First-principles data

Crystal  Symmetry  System  Method  Remark  top zone-centre optical mode [cm-1]  measured
Zn<sub>4</sub>CdMg<sub>3</sub>Te<sub>8</sub>  Pm  -  MACE-MPA-0 (machine-learned potential)  without LO-TO splitting  256  -
Al<sub>4</sub>SbAs<sub>3</sub>  P-43m  +1.5% biaxial strain in the (001) plane  GGA-PBEsol  without LO-TO splitting  377  -
1T-hafnium disulfide  P-3m1  +1% biaxial strain in the (0001) plane  PET-OMat-S+D3(BJ) (machine-learned potential)  without LO-TO splitting  333  unstrained HfS2 (1T, P-3m1): highest zone-centre phonon = 340.2 cm⁻¹ (300 K, Raman scattering)
TaBiPb<sub>2</sub>O<sub>6</sub>  Pmm2  -  rVV10  without LO-TO splitting  776  -
WS<sub>2</sub> (tungsten disulfide)  -  sheet, +1% uniaxial strain along a shortest lattice vector  GFN1-xTB (tight binding)  without LO-TO splitting  447  -
SrCu2S2  I4/mmm  -  AM05  without LO-TO splitting  306  -
HgZnTe2  P3m1  +0.5% uniaxial strain along [0001]  Stillinger-Weber (force field)  without LO-TO splitting  265  -
AlSr<sub>2</sub>SbO<sub>6</sub>  Fm-3m  +2.25% uniaxial strain along [110], other dimensions held  GGA-PBE  without LO-TO splitting  754  -
wurtzite gallium antimonide  P6<sub>3</sub>mc  -1.5% uniaxial strain along [11-20], other dimensions held  SevenNet-0 (machine-learned potential)  without LO-TO splitting  187  GaSb (F-43m): highest zone-centre phonon = 226 cm⁻¹ (by Raman scattering, on a bulk sample)
ScAlN2  R-3m  -  GGA-PBEsol  without LO-TO splitting  684  -
Mg3P2  P-3m1  -  r²SCAN+D3(BJ)  without LO-TO splitting  356  -
In<sub>2</sub>NAs  Pmn2<sub>1</sub>  +3.6% biaxial strain in the (001) plane  MACE-MPA-0 (machine-learned potential)  without LO-TO splitting  453  -